Computed values

TlRbTe₂ (space group #140) by r2SCAN meta-GGA -> formation energy -0.7 eV/atom
VCu₂O₄ (space group #141) by r2SCAN meta-GGA -> formation energy -1.6 eV/atom
Co₂Lu₃LiC₃ (space group #66) by r2SCAN meta-GGA -> formation energy -0.3 eV/atom
Ni₂Mg₃Lu₁₂ (space group #139) by r2SCAN meta-GGA -> formation energy -0.1 eV/atom
IrThBr (space group #164) by r2SCAN+rVV10 -> formation energy -1.3 eV/atom
HfSrO₃ (space group #167) by HSE06 hybrid DFT -> formation energy -3.5 eV/atom [experiment: HfSrO3 (Pnma): formation enthalpy -1784 kJ/mol (298 K, Kubaschewski's thermochemical tables)]
LiTbAl6 (space group Fm-3m) by r2SCAN meta-GGA -> formation energy -0.2 eV/atom
Cs2AuI7 (space group I4/mmm) by r2SCAN meta-GGA -> formation energy -0.8 eV/atom
Al₂Fe₄MnSi (space group #123) by DFT (PBEsol) -> formation energy -0.3 eV/atom
Rh₃Zr₇ (space group #186) by r2SCAN meta-GGA -> formation energy -0.5 eV/atom
TcCo3 (space group P63/mmc) by r2SCAN meta-GGA -> formation energy 0.1 eV/atom
Fe₂O₃ (space group #12) by r2SCAN+U -> formation energy -1.6 eV/atom [experiment: Fe2O3 (α, R-3c): formation enthalpy -824.2 kJ/mol (298 K)]
Mo2RuB2 (space group Pnnm) by r2SCAN meta-GGA -> formation energy -0.4 eV/atom
cubic perovskite RuBaO₃ (space group #221) by r2SCAN meta-GGA -> formation energy -2.0 eV/atom
beta-SrCN2 (space group R-3m) by HSE06 hybrid DFT -> formation energy -0.9 eV/atom [experiment: SrCN2 (phase not stated): formation enthalpy -72.5 kcal/mol (298 K)]
Pa₂Ba₄O₉ (space group #194) by r2SCAN meta-GGA -> formation energy -3.3 eV/atom
Cr₄GeS₈ (space group #216) by r2SCAN meta-GGA -> formation energy -0.9 eV/atom
HgCsBr₃ (space group #194) by r2SCAN meta-GGA -> formation energy -1.2 eV/atom
C15 Ir₂Nd by DFT (PBE) -> formation energy -0.7 eV/atom [experiment: formation enthalpy -203 kJ/mol (give or take 0.016, by direct synthesis calorimetry)]
Os₂MoTi (space group #225) by r2SCAN meta-GGA -> formation energy -0.2 eV/atom
RhP₂ (space group #205), non-spin-polarized by r2SCAN meta-GGA -> formation energy -0.6 eV/atom
CaLiBN₂ (space group #129) by r2SCAN meta-GGA -> formation energy -1.2 eV/atom
EuCaNH (space group #166) by BEEF-vdW -> formation energy -0.8 eV/atom
NbMoN (space group P4/nmm) by r2SCAN meta-GGA -> formation energy -0.9 eV/atom
Ru₂RbGeAs (space group #107) by r2SCAN meta-GGA -> formation energy -0.3 eV/atom
PdMnF₄ (space group #119) by r2SCAN+U -> formation energy -2.1 eV/atom
Pt₂GdSi₂ (space group #129) by r2SCAN+rVV10 -> formation energy -1.2 eV/atom
TaTe₂ (space group #166) by r2SCAN+D3 -> formation energy -0.4 eV/atom
Ni₃La₃SiP₂ (space group #63) by DFT (PBE) -> formation energy -1.0 eV/atom
CuZnO₄H₄ (space group #4) by r2SCAN+rVV10 -> formation energy -1.1 eV/atom
Al₆Ni₃Co₂ (space group #123) by r2SCAN meta-GGA -> formation energy -0.6 eV/atom
Al₉O₃N₇ (space group #160) by r2SCAN meta-GGA -> formation energy -1.9 eV/atom